Calculations on Cs3AgTe in P6_3/m (-0.5% strain applied along the [0001] axis) with DFT-r2SCAN yield an average transverse strain of 0.110 %. With CHGNet 0.3.0 (machine-learned potential), we obtain for AlVO4 in F-43m (+1% biaxial strain in the (001) plane) (remark: without LO-TO splitting) a highest-frequency Γ mode without LO–TO splitting of 962 1/cm. With SevenNet-0+D3(BJ) (machine-learned potential), we obtain for AlBN2 in P-4m2 a volume of 8.0 A^3/atom. With PET-OMat-S (machine-learned potential), we obtain for Ir5Au in P4/mmm an elastic tensor component C44 of 119.7 GPa, a ν_H of 0.298, an isotropic aggregate V_P of 4.568 km/s, a polycrystalline shear wave velocity of 2.450 km/s and a Debye temperature from elastic wave velocities of 329.8 K. Calculations on BS in R3m with DD-r2SCANH yield a calculated VBM–CBM gap of 3.28 eV. Experiment gives BS (rhombohedral layered r-BS, R-3m) a band gap of 3.1 eV (powder, 300 K, UV-visible absorption spectroscopy). With DFT-PBEsol, we obtain for MnPtCoNi5 in P4/mmm a density of states N(E) averaged over approximately E_F ± 0.2 eV of 1.388 states/eV per atom, an electron spin polarization in an energy window around E_F of -35.16 %, a Voigt–Reuss–Hill shear modulus of 104.4 GPa, a Young's modulus (Voigt–Reuss–Hill average) of 269.3 GPa, an elastic tensor component C11 of 300.1 GPa and an elastic tensor component C12 of 176.1 GPa. Calculations on LaBN2 in R-3m with DFT-PBEsol yield a harmonic mean of the directional hole effective masses of 0.797 m_0, a Voigt–Reuss–Hill shear modulus of 26.70 GPa, a Young's modulus (Voigt–Reuss–Hill average) of 73.96 GPa, an elastic tensor component C11 of 166.4 GPa and an elastic tensor component C12 of 69.29 GPa. Calculations on Mg2Hg5S7 in R3m (+1.5% shear strain between [0001] and [1-100]) with DFT-HSE06 yield a calculated VBM–CBM gap of 0.99 eV. With DFT-r2SCAN, we obtain for Si2GeSn in R3m a volume of 24.1 A^3/atom. With DFT-PBEsol, we obtain for Cu2CaSnSSe3 in Cm a calculated VBM–CBM gap of 0.38 eV. With DFT-PBEsol, we obtain for LaAuGa in Imm2 a ρ(300 K) of 40.2 uOhm cm. Calculations on PtNiCu6 in P4/mmm with DFT-PBEsol yield a density of states N(E) averaged over approximately E_F ± 0.2 eV of 0.544 states/eV per atom, a Voigt–Reuss–Hill shear modulus of 58.56 GPa, a Young's modulus (Voigt–Reuss–Hill average) of 159.4 GPa, an elastic tensor component C11 of 233.4 GPa, an elastic tensor component C12 of 167.2 GPa and an elastic tensor component C13 of 173.4 GPa. Calculations on Ba2AgGa in R3m with TM (remark: doubtful: it includes the strain energy of another functional's geometry) yield a formation energy of -0.24 eV atom⁻¹. Calculations on Hf4CO in P2/m with WC yield a calculated VBM–CBM gap of 0.00 eV. Calculations on Co2MnNiB2 in Fmm2 with AM05 yield a density of states N(E) averaged over approximately E_F ± 0.2 eV of 0.994 states/eV per atom, an electron spin polarization in an energy window around E_F of -38.36 % and a largest atomic spin magnetic moment of 2.446 Bohr magnetons. With DFT (LDA), we obtain for B3PAsSb in Cm a calculated minimum vertical band gap of 1.077 eV.